At the GW (G0W0 from PBE) level, zinc-blende InP [F-43m] (at 4 GPa) shows a calculated minimum vertical band gap of 1.619 eV. In experiments on InP (F-43m) at ambient pressure, the band gap is 1.35 eV (300 K).

According to PBEsol on HSE06 bands + spin-orbit coupling, inverse perovskite Sr3NSb ((111) in-plane biaxial strain of +2.4%) has an electron mobility (directional average, 300 K) of 119.6 cm² V⁻¹ s⁻¹, an electron mobility (strain-plane average, 300 K) of 119.4 cm² V⁻¹ s⁻¹, an electron mobility perpendicular to the strained plane at room temperature of 120.2 cm² V⁻¹ s⁻¹, an isotropically averaged hole mobility (T = 300 K) of 135.3 cm² V⁻¹ s⁻¹, an average hole mobility in the strained plane at room temperature of 115.2 cm² V⁻¹ s⁻¹ and a mobility of holes along the normal to the strained plane at room temperature of 175.6 cm² V⁻¹ s⁻¹.

According to PBE, Sr2N [R-3m] has an incompressibility of 26 GPa. In experiments on Sr2N (R-3m), the bulk modulus is 33 GPa (synchrotron powder XRD in a diamond-anvil cell at room temperature).

At the PBEsol level, zinc-blende GaP [F-43m] shows an average lattice thermal conductivity at room temperature of 101.0 W/(m·K) and an isotropic average of the lattice thermal conductivity tensor at room temperature in the absence of isotopic disorder of 112.6 W/(m·K). In the lab, it shows a thermal conductivity of 110 W/(m K) (300 K).

According to LDA, Ag2YB2C [#139] has a volume of 13.1 Å³ per atom.

At the r²SCAN level, MgCdTe2 [P-4m2] shows a me* of 0.15 m0.

At the PET-OMat-S (machine-learned potential) level, fluorite-type niobium dihydride ([001] axis strained uniaxially by -1.2%) (remark: without LO-TO splitting) shows a top zone-centre optical mode of 1292 cm^-1.

At the r²SCAN level, TiAgAl2 [P3m1] shows a volume of 16.4 Å³ per atom.